Calculations on ordered Ga1.5Al0.5O3 (R3) with DFT-LDA (remark: doubtful: it includes the strain energy of another functional's geometry) yield a formation energy of -2.54 eV per atom.
With DFT (PBEsol), we obtain for Ti3Bi (P63/mmc) a formation energy of -0.16 eV per atom.
With PBE+D3(BJ), we obtain for WZrS4 (P-6m2) a formation energy of -1.12 eV per atom.
With SevenNet-l3i5 (machine-learned potential), we obtain for LaAlSc2O6 (P3m1) a formation energy of -3.03 eV per atom.
Calculations on LaGa6 (Pm-3m) with r2SCAN+rVV10 yield a formation energy of 0.22 eV per atom.
Calculations on Pt3Cd3Sn2 (Pm) with DFT (PBEsol) yield a formation energy of -0.29 eV per atom.
Calculations on TiZrCu (I4mm) with MACE-MPA-0 (machine-learned potential) yield a formation energy of -0.11 eV per atom.
Calculations on HfSnS4 (P3m1) with rev-vdW-DF2 yield a formation energy of -1.12 eV per atom.
Calculations on Pb4S2SeTe (Cmmm) with TPSS (remark: doubtful: it includes the strain energy of another functional's geometry) yield a formation energy of -0.49 eV per atom.
Calculations on Hf4CO3 (Pmmm) with MACE-MPA-0 (machine-learned potential) yield a formation energy of -2.07 eV per atom.
With DFT (PBEsol), we obtain for Pb2TiSnO6 (P4/mmm) a formation energy of -1.88 eV per atom.
Experiment gives HfSiO4 (I41/amd) a formation enthalpy of -3.542 eV/atom (powder, 298 K, drop solution calorimetry). Calculations on hafnium silicate (HfSiO4) (Cmmm) with DFT (PBE) yield a formation energy of -2.92 eV per atom.